When cubic Ba3NAs [Pm-3m, no. 221] (uniaxial strain ε = +0.5% along [111]) is calculated with DFT-r2SCAN (remark: without LO-TO splitting), the ω_max(Γ) is 118 1/cm.
As measured, SrSi2 (P4132) has a volume of 23.04 Å³/atom (diffraction). We ran PET-OMat-S (machine-learned potential) on cubic strontium disilicide [P4132, no. 213] and found that its volume is 23.5 A^3/atom.
When HfMoN2 [P-6m2] is calculated with WC (remark: without LO-TO splitting), the ω_max(Γ) is 614 1/cm.
When monoclinic HfWO5 [C2, no. 5] (+3.6% equibiaxial strain in (100), other strain components zero) is calculated with DFT-PBEsol (remark: doubtful), the harmonic average of the effective mass of holes over crystal directions is 2.855 m_0.